According to r²SCAN, Ga4PAsSb2 (R3m, #160) (pressure: 4.5 GPa) has a volume of 24 Å³ per atom. At the r²SCAN level, Sc3AgGa2 (P4/mmm) shows a volume of 19 Å³ per atom. At the PBEsol level, intermetallic TiPdPb (F-43m, #216) shows a volume of 20 Å³ per atom. At the PBEsol level, Mg4Ag3Ga (P4/mmm) shows a volume of 18 Å³ per atom. At the rMS-RPBEl level, intermetallic RuIn3 (P42/mnm, #136) (remark: doubtful: the cell isn't fully relaxed) shows a volume of 23 Å³ per atom. At the PBEsol level, RuN2 (Pnnm) shows a volume of 9 Å³ per atom. According to r²SCAN, tungsten monophosphide (P-6m2, #187) has a volume of 14 Å³ per atom. Experiment gives WP (Pnma) a volume of 14.39 Å³/atom (diffraction). At the PET-OMat-S (machine-learned potential) level, Cr3Si-type Ti3Pt shows a volume of 16 Å³ per atom. Experiment gives it a volume of 15.91 Å³/atom (diffraction). At the PBEsol level, PbSnSSe (R3m) (at 2 GPa) shows a volume of 25 Å³ per atom. At the PET-OMat-S (machine-learned potential) level, K3MgCoBiO6 (C2) shows a volume of 14 Å³ per atom. At the WC level, HfMoN (hafnium molybdenum nitride) (P4/nmm, #129) shows a volume of 13 Å³ per atom. According to r²SCAN, B19 TiPt (Pmma, #51) (+1.5% axial strain in the [001] direction) has a volume of 16 Å³ per atom. When unstrained TiPt (Pm-3m) is measured, the volume is 16.26 Å³/atom (diffraction). According to r²SCAN, Cs3Au2I (cesium gold iodide) (P4/mmm, #123) has a volume of 42 Å³ per atom. According to WC, metallic silver (Fm-3m, #225) has a volume of 17 Å³ per atom. In the lab, it shows a volume of 16.87 Å³/atom (diffraction). At the SevenNet-0 (machine-learned potential) level, intermetallic Ta2V2WCr (P4mm, #99) shows a volume of 15 Å³ per atom. At the Stillinger-Weber (force field) level, ordered Cd0.5Hg0.5S (P3m1, #156) (biaxially strained by +1.2% in the (0001) plane) shows a volume of 25 Å³ per atom. At the LDA level, Pb5HgSe3Te3 (P3m1, #156) shows a volume of 29 Å³ per atom. According to PBEsol, CsRbSn2O3 (cesium rubidium tin oxide) (R-3m, #166) (biaxially strained by -2.4% in the (10-10) plane) has a volume of 23 Å³ per atom. At the PBEsol level, AcZn2VN4 (actinium zinc vanadium nitride) (I-42m, #121) shows a volume of 13 Å³ per atom. At the HSE12s level, cobalt arsenide sulfide (Pmn21, #31) shows a volume of 15 Å³ per atom. Experiment gives CoAsS (Pca21) a volume of 14.49 Å³/atom (diffraction). At the LDA level, ScIn2AlN4 (R-3m) shows a volume of 11 Å³ per atom. According to r²SCAN, Ga5N2As3 (I-4m2, #119) has a volume of 17 Å³ per atom. At the r²SCAN level, LaScTa2O8 (lanthanum scandium tantalum oxide) (C2, #5) (biaxially strained by -3% in the (100) plane) shows a volume of 12 Å³ per atom. At the vdW-DF2 level, half-Heusler ZrPdGe shows a volume of 21 Å³ per atom. According to HSE06, Al2B3As3Sb2 (Imm2, #44) (pressure: 16 GPa) has a volume of 17 Å³ per atom. According to LDA, CsLiHgTe2 (cesium lithium mercury telluride) (I-4m2, #119) has a volume of 31 Å³ per atom. According to PBEsol, Sr2PdPtSb2 (strontium palladium platinum antimonide) (Pc, #7) has a volume of 26 Å³ per atom. At the HSEsol level, rock-salt cadmium(II) selenide shows a volume of 22 Å³ per atom. In the lab, CdSe (P63mc) shows a volume of 28.05 Å³/atom (diffraction). At the LDA+U level, TiO3 (titanium oxide) (P63/mmc, #194) shows a volume of 14 Å³ per atom. At the PBEsol level, CdHgTe2 (P-4m2) (1 + 1 superlattice) shows a volume of 34 Å³ per atom. According to PET-OMat-S (machine-learned potential), α-cobalt metal (P63/mmc, #194) (-1% axial strain in the [1-100] direction) has a volume of 11 Å³ per atom. In the lab, unstrained Co (P63/mmc) shows a volume of 11.07 Å³/atom (diffraction). At the r²SCAN level, Nb3Pd (Cmmm) shows a volume of 17 Å³ per atom.